First-principles data

[DFT-PBE] ScZr3Si4 (space group No. 44): volume = 17.7 Å³ per atom
[PET-OMAD-S (machine-learned potential)] ordered CdSe0.125S0.125Te0.75 (space group No. 8): volume = 32.1 Å³ per atom
[SevenNet-l3i5 (machine-learned potential)] Cs2SiCl2F4 (space group No. 139) (remark: doubtful: it relaxed to a cell whose proportions differ from the given one's by over 8%): volume = 24.9 Å³ per atom
[PET-MAD-S 1.6 (machine-learned potential)] Cu2TlSe2 (space group No. 139): volume = 21.2 Å³ per atom
[DFT-PBE] SnSiO4 (space group Cmmm): volume = 10.2 Å³ per atom
[DFT-PBEsol] ordered PbSe0.75Te0.25 (space group No. 12): volume = 29.5 Å³ per atom
[MACE-MPA-0 (machine-learned potential)] cubic strontium titanate: volume = 12.3 Å³ per atom [expt.: volume 11.91 Å³/atom (diffraction)]
[PET-OMat-S (machine-learned potential)] Ta2NbW3 (space group Pm): volume = 17.1 Å³ per atom